Simulation summary

When ordered Cd0.5Zn0.5Se [P3m1] is calculated with DFT-PBE, the lowest optical phonon at the zone centre (negative if imaginary) is 41.40 cm⁻¹.
When SnHfSrBaO6 [Pmmm] is calculated with vdW-DF-cx, the calculated band gap is 3.5 eV.
When wurtzite Si0.5Ge0.5 ((11-20) in-plane biaxial strain of -1.2%) is calculated with GFN1-xTB (tight binding), the volume is 23 Å³ per atom.
When IrTe2 [Pnnm] is calculated with DFT-PBEsol (remark: without LO-TO splitting), the highest zone-center phonon frequency is 196 cm⁻¹.
When AlHf6SiC4 [P-6m2] is calculated with DFT (LDA), the density of states within about 0.4 eV of the Fermi level is 0.257 states/eV per atom.
When YPtBi [F-43m] (+1% uniaxial strain along [111]) is calculated with HSEsol, the calculated band gap is 0.0 eV.
We ran DFT-PBEsol on wolframite-type ScTaO4 [P2/c] (-4.5% biaxial strain in the (001) plane, other dimensions held) and found that its lowest optical phonon at the zone centre (negative if imaginary) is 74.91 cm⁻¹.
When zircon-type ScPO4 (under uniaxial strain of +0.75% in the [110] direction) is calculated with DFT-PBEsol, the lattice constant a is 6.596 Å, the lattice constant c is 5.782 Å, the density is 3.695 g/cm³, the mean distance to the nearest neighbour is 1.647 Å, the shortest distance from Sc to its first shell of neighbours is 2.156 Å and the longest distance from Sc to its first shell of neighbours is 2.249 Å. Measurements on unstrained ScPO4 (pretulite, I41/amd) find a density of 3.71 g/cm³ (calculated from X-ray cell). Measurements on unstrained ScPO4 (tetragonal, I41/amd) find a = 6.578, c = 5.796 Å.
When SnPbS3 [R3m] is calculated with PET-OMat-S (machine-learned potential), the shear modulus (Hill average) is 8.84 GPa, the Young's modulus (Hill average) is 22.07 GPa, the elastic constant C11 is 71.04 GPa, the elastic constant C12 is 17.65 GPa, the elastic constant C13 is 9.05 GPa and the elastic constant C33 is 5.32 GPa.
We ran GFN1-xTB (tight binding) on a sheet of WMoS4 (-1.5% biaxial strain in its plane) and found that its energy relative to the unstrained cell is 5.332 meV/atom and its mean in-plane stress, positive in tension is -1.949 N/m.
When TiO [P63/mmc] is calculated with WC, the volume is 10 Å³ per atom. Experiment gives TiO (Fm-3m) a volume of 9.89 Å³/atom (diffraction).
When MoTiHf2Si4 [Pmmm] is calculated with DFT-r2SCAN, the lattice constant a is 3.666 Å, the lattice constant b is 4.588 Å, the lattice constant c is 7.524 Å, the density is 8.047 g/cm³, the mean distance to the nearest neighbour is 2.594 Å and the shortest distance from Mo to its first shell of neighbours is 2.571 Å.
When ordered In0.25Ga0.75Sb [Pmm2] is calculated with DFT-PBE, the calculated band gap is 0.0 eV. In the lab, In0.25Ga0.75Sb (alloy, F-43m) shows a band gap of 0.5 eV (polycrystal, 300 K, electrical and optical).
We ran MACE-MPA-0 (machine-learned potential) on CoRuMo2Ta4 [R-3m] and found that its bulk modulus is 274 GPa.
When BiLiO3 [C2/c] (lattice fixed to that of LiNbO3) is calculated with PBE0@PBE, the calculated band gap is 3.6 eV. Measurements on unstrained BiLiO3 (Pccn) find an optical gap of 1.63 eV (diffuse reflectance).
We ran DFT-PBEsol on LiAlSn2O6 [R3] (-1.2% biaxial strain in the (0001) plane) and found that its energy relative to the unstrained cell is 3.678 meV/atom and its mean in-plane stress, positive in tension is -4.339 GPa.
When NiCoMn2 [Pmmm] (+2% equibiaxial strain in (001), other strain components zero) is calculated with AM05, the density of states within about 0.4 eV of the Fermi level is 1.339 states/eV per atom and the largest spin moment on one atom is 2.336 μB.
We ran PBE+SOC on SnPdNiAu [P3m1] ((11-20) in-plane biaxial strain of -2.4%) and found that its density of states within about 0.2 eV of the Fermi level is 0.522 states/eV per atom and its mean Fermi velocity is 4.449 10⁵ m/s.
We ran revTPSS on LiMnSnO4 [Pmc21] (spins alternating (001) planes) (remark: doubtful: it includes the strain energy of another functional's geometry) and found that its energy relative to the ferromagnetic start is 9.86 meV per Mn atom.
We ran MACE-MPA-0 (machine-learned potential) on InBN2 [Cm] (under uniaxial strain of +3% in the [010] direction) and found that its volume is 12 Å³ per atom.
We ran DFT-PBEsol on LiC [P63/mmc] and found that its volume is 11 Å³ per atom. In the lab, LiC (Immm) shows a volume of 11.99 Å³/atom (diffraction).
We ran DFT (LDA) on GeSb2S4 [I-4m2] and found that its lowest optical phonon at the zone centre (negative if imaginary) is -158.8 cm⁻¹.
When LiNCO [R3m] is calculated with PET-OMAD-S (machine-learned potential), the volume is 11 Å³ per atom.
When SiC3 [P-4m2] ((001) in-plane biaxial strain of +1.5%) is calculated with DFT-HSE06, the calculated smallest direct gap is 2.731 eV.